Experiment gives C7H6N2 (P21) at ambient pressure a volume of 9.55 Å³/atom (110 K, diffraction).
Q: What does rVV10 give for C₇H₆N₂ in P2₁ (at 0.5 GPa)?
A: The cell volume per atom is 9.0 Å3/atom.